{"compound": "Na3NbSe4", "space_group": "I-43m", "method": "DFT-r2SCAN", "volume [Å³ per atom]": 25.8}
{"compound": "α-TiCr2", "measured": "TiCr2 (P63/mmc): volume = 14.05 Å³/atom (diffraction)", "method": "DFT (LDA)", "volume [Å³ per atom]": 12.6}
{"compound": "Hg3Zn2Te5", "space_group": "I-4m2", "system": "+2.4% uniaxial strain along [001]", "method": "DFT (LDA)", "volume [Å³ per atom]": 31.3}
{"compound": "cubic MgCu4Sn", "space_group": "F-43m", "system": "-1% isotropic strain within the (001) plane", "method": "DFT-HSE06", "volume [Å³ per atom]": 14.5}
{"compound": "tetragonal HfRhAu2", "space_group": "P4/mmm", "method": "optB88-vdW", "volume [Å³ per atom]": 17.3}
{"compound": "monoclinic Zn2Sn2AsBiSb2", "space_group": "C2", "method": "DFT-r2SCAN", "volume [Å³ per atom]": 30.6}
{"compound": "AlN", "system": "uniaxial [0001] strain of +0.5%", "measured": "unstrained AlN (P63mc): volume = 10.43 Å³/atom (diffraction)", "method": "PBEsol+D3(BJ)", "volume [Å³ per atom]": 10.4}
{"compound": "full-Heusler TiMn2Si", "method": "DFT-PBEsol", "volume [Å³ per atom]": 11.7}
{"compound": "tetragonal SrCa2LaNi", "space_group": "P4/mmm", "method": "vdW-DF", "volume [Å³ per atom]": 36.4}
{"compound": "Sn", "space_group": "Pbam", "measured": "Sn (I41/amd): volume = 27.06 Å³/atom (298 K, diffraction)", "method": "r2SCAN+rVV10", "volume [Å³ per atom]": 36.2}
{"compound": "cubic CH4", "space_group": "I-43m", "method": "PET-OMat-S+D3(BJ) (machine-learned potential)", "volume [Å³ per atom]": 9.4}
{"compound": "trigonal Ba3As6N8O6", "space_group": "P-3", "method": "DFT-HSE06", "volume [Å³ per atom]": 15.0}
{"compound": "InP", "system": "-1% isotropic strain within the (110) plane", "measured": "unstrained InP (F-43m): volume = 25.03 Å³/atom (diffraction)", "method": "r2SCAN0", "volume [Å³ per atom]": 24.9}
{"compound": "CuAgCdGeTe4", "space_group": "I-4", "method": "DFT-r2SCAN", "volume [Å³ per atom]": 30.4}
{"compound": "hexagonal InBiO2", "space_group": "P63/mmc", "system": "-2.4% isotropic strain within the (11-20) plane", "method": "DFT-HSE06", "volume [Å³ per atom]": 16.2}
{"compound": "Bi2O2Se", "space_group": "I4/mmm", "measured": "volume = 18.49 Å³/atom (diffraction)", "method": "DFT-HSE06", "volume [Å³ per atom]": 18.4}
{"compound": "BaAg3Ga", "space_group": "I4mm", "method": "DFT-r2SCAN", "volume [Å³ per atom]": 24.1}
{"compound": "tetragonal Zr2Pt2GaSb", "space_group": "I-42d", "system": "under 2 GPa pressure", "method": "DFT-PBEsol", "volume [Å³ per atom]": 20.1}
{"compound": "hexagonal Mg3ZnGa2Al3", "space_group": "P-62m", "method": "r2SCAN+SOC", "volume [Å³ per atom]": 17.9}
{"compound": "Na2HgSiSe4", "space_group": "I-42m", "method": "HISS", "volume [Å³ per atom]": 27.9}
{"compound": "Ta2Al", "space_group": "P-62m", "method": "DFT-HSE06", "volume [Å³ per atom]": 17.4}
{"compound": "cubic Nb3CrC4", "space_group": "Pm-3m", "method": "rSCAN", "volume [Å³ per atom]": 11.0}
{"compound": "tetragonal LaPt2Cd2", "space_group": "I4/mmm", "method": "DFT-PBEsol", "volume [Å³ per atom]": 21.3}
{"compound": "WMo3Se8", "space_group": "P-6m2", "system": "+0.75% uniaxial strain along [11-20]", "method": "HSE06+D3(BJ)", "volume [Å³ per atom]": 18.9}
{"compound": "rhombohedral SnZrCl6", "space_group": "R-3", "method": "DFT-HSE06", "volume [Å³ per atom]": 29.3}
{"compound": "MgScInZn", "space_group": "Pmmm", "method": "OFR2", "volume [Å³ per atom]": 19.5}
{"compound": "orthorhombic KRbF4", "space_group": "Cmmm", "method": "PET-MAD-S 1.6 (machine-learned potential)", "volume [Å³ per atom]": 17.8}
{"compound": "orthorhombic Hf2IrSi2", "space_group": "Immm", "method": "r2SCAN+rVV10", "volume [Å³ per atom]": 16.1}
{"compound": "CuAg2SnTe4", "space_group": "I-42m", "method": "DFT (LDA)", "volume [Å³ per atom]": 29.5}
{"compound": "monoclinic Mg3ZnO4", "space_group": "C2/m", "system": "-1.6% isotropic strain within the (010) plane", "method": "rigid-ion Morse (force field)", "volume [Å³ per atom]": 9.2}
{"compound": "hexagonal Hf4AuSiC2", "space_group": "P-6m2", "method": "DFT-HSE06", "volume [Å³ per atom]": 16.0}
{"compound": "rhombohedral In5NP2As2", "space_group": "R3m", "system": "-0.8% isotropic strain within the (0001) plane", "method": "DFT-HSE06", "volume [Å³ per atom]": 24.3}